Mo₄AlCP₂ [P3̄m1], neutral Mo monovacancy (next to 3 C), periodic cell with 32 atoms | DFT-PBE | average nearest-neighbor outward relaxation at the defect site: -0.085 Å | displacement d_max of the most displaced host atom: 0.135 Å
HFeSe2 [Pnnm] | DFT-PBE | lattice parameter a: 5.283 Å | b lattice parameter: 5.913 Å | unit cell dimension c: 3.678 Å | theoretical density: 6.208 g/cm³ | mean nearest-neighbour distance: 1.889 Å | minimum nearest-neighbour distance: 1.716 Å
Mg2Cd2HgTe5 [C2] | DFT-r2SCAN | average bond length from Te to its 4 closest atoms: 2.825 Å
HfSnS₄ [Pc] | DFT-PBEsol | mean atomic volume: 20 Å³ per atom
IrCo₂Pt [I4̄m2], (100)-oriented surface, 3.7 Å thin film | SevenNet-l3i5 (machine-learned potential) | γ_surf: 1.7 J m⁻²
Pb₄SnS₅ [I4/mmm], (100)-oriented surface, 4.2 Å thin film | DFT-PBE | theoretical bandgap energy: 1.6 eV; vs experiment: bulk Pb0.8Sn0.2S (alloy, Pnma): band gap = 1.22 eV (295 K, diffuse reflectance)
HfSnSiGeO₈ [I4̄] | MACE-MPA-0 (machine-learned potential) | θD from elastic constants: 524.4 K
ZnSnO3 [C2/m] | DFT-PBE | static dielectric constant κ: 9